Calculated properties

Crystal; Symmetry; Case; Theory; Remark; Result; experiment
Ta3NbW2Ru2 intermetallic; Pmm2, no. 25; neutral vacancy on the ruthenium sublattice, 32-atom cell; r²SCAN+SOC; -; DOS within ~0.4 eV of EF 0.476 states/eV per atom; -
Ga8Al2N4As3P3; Pm, no. 6; -; vdW-DF-C09; -; DOS within ~0.4 eV of EF 0.084 states/eV per atom; -
Pt7Cu intermetallic; Fm-3m, no. 225; tin on the platinum site (next to 2 Cu and 10 Pt), 1 in 28; r2SCAN; -; DOS within ~0.4 eV of EF 1.008 states/eV per atom; -
delafossite PdCoO2; R-3m; Na substituting for Co, 1 in 7; PBEsol; -; "DOS within ~0.4 eV of EF 0.517 states/eV per atom; spin polarization near the Fermi level -8.51 %; total spin magnetic moment of the cell 1.146 μB; largest local spin magnetic moment μ_spin 0.116 μB"; -
In3PAs2; P-3m1, no. 164; neutral vacancy on the indium sublattice (next to 6 As), 24-atom cell; PBEsol; -; DOS within ~0.4 eV of EF 0.528 states/eV per atom; -
zirconium copper germanide ZrCuGe; I4/mmm, no. 139; gallium on the germanium site, 25% Ga; r2SCAN; -; DOS within ~0.4 eV of EF 0.421 states/eV per atom; -
Sc6Se2S3; C2/m; Cl substituting for S (site 2 of 2), 1 in 9; optB88-vdW; -; DOS within ~0.4 eV of EF 0.613 states/eV per atom; -
Ti5O9; P-1; Co substituting for Ti (site 5 of 6), 1 in 10; WC; -; "DOS within ~0.4 eV of EF 0.397 states/eV per atom; spin polarization near the Fermi level -18.96 %; total spin magnetic moment of the cell 2.737 μB; largest local spin magnetic moment μ_spin 2.146 μB"; -
Sr4Mg3Al; P4/mmm; neutral Sr vacancy (8-fold site), 32-atom cell; HSE06; -; DOS within ~0.4 eV of EF 0.694 states/eV per atom; -
La4PAsSb2; P2/m, no. 10; -; r2SCAN; -; DOS within ~0.4 eV of EF 0.125 states/eV per atom; -
silver rhodium chloride Ag2RhCl6; R-3, no. 148; neutral vacancy on the rhodium sublattice, 36-atom cell; HSE12s; -; DOS within ~0.4 eV of EF 0.419 states/eV per atom; -
titanium niobium aluminum carbide Ti3Nb2Al2C3; R3m, no. 160; zirconium on the niobium site (site 2 of 2), 16.7% Zr; SCAN+rVV10; -; DOS within ~0.4 eV of EF 0.337 states/eV per atom; -
niobium digermanide; P3212, no. 153; manganese on the niobium site, 1 in 9; PBEsol; -; "DOS within ~0.4 eV of EF 0.388 states/eV per atom; spin polarization near the Fermi level 1.10 %; largest local spin magnetic moment μ_spin 2.266 μB"; -
Sc2Ru3In intermetallic; Cmmm, no. 65; neutral indium on the scandium site, 24-atom cell; vdW-DF-cx; -; DOS within ~0.4 eV of EF 0.979 states/eV per atom; -
nickel copper sulfide Ni3CuS8; R-3, no. 148; neutral vacancy on the sulfur sublattice (next to 3 Ni and 1 S), 24-atom cell; PBEsol; -; DOS within ~0.4 eV of EF 0.598 states/eV per atom; -
Ge5Si2C9; P1; Sb substituting for Ge (site 2 of 5), 1 in 15; r2SCAN; -; DOS within ~0.4 eV of EF 0.152 states/eV per atom; -
Ti5Ga2Sn; Fmmm; -; r²SCAN-L; -; DOS within ~0.4 eV of EF 1.240 states/eV per atom; -
palladium silver phosphide Pd5AgP; P4/mmm, no. 123; -; rMS-RPBEl; -; DOS within ~0.4 eV of EF 0.571 states/eV per atom; -
thallium technetium chloride Tl2TcCl6; Fm-3m, no. 225; neutral technetium on the thallium site, 36-atom cell; MS-PBEl; doubtful: the average over energy may be far from the value at the Fermi level itself, and can even change the other way; DOS within ~0.4 eV of EF 0.908 states/eV per atom; -
double perovskite Ba2NiOsO6; -; lanthanum on the barium site, 1 in 8; vdW-DF-cx; -; "DOS within ~0.4 eV of EF 0.515 states/eV per atom; spin polarization near the Fermi level 30.07 %; total spin magnetic moment of the cell 15.8 μB; largest local spin magnetic moment μ_spin 1.577 μB"; -
Hf4S5Te3; Pm, no. 6; selenium on the tellurium site (site 3 of 3), 1 in 6; HSE06+D3(BJ); doubtful; DOS within ~0.4 eV of EF 0.085 states/eV per atom; -
L10 NiPt; P4/mmm; -; rev-vdW-DF2; -; "DOS within ~0.4 eV of EF 1.561 states/eV per atom; spin polarization near the Fermi level -32.49 %; largest local spin magnetic moment μ_spin 0.678 μB"; Ni0.5Pt0.5 (alloy, Fm-3m): ordered moment 0.28 μB (for Ni, magnetic diffuse neutron scattering)
Ca2Zn4AlGe3; P-4m2; Cd substituting for Zn (site 3 of 3), 1 in 16; LDA; -; DOS within ~0.4 eV of EF 0.207 states/eV per atom; -
iron monoboride; Cmcm, no. 63; -; PBEsol; -; "DOS within ~0.4 eV of EF 0.795 states/eV per atom; spin polarization near the Fermi level -50.51 %; largest local spin magnetic moment μ_spin 1.235 μB"; FeB (Pnma): ordered moment 1.1 μB (for Fe, 4 K, magnetisation)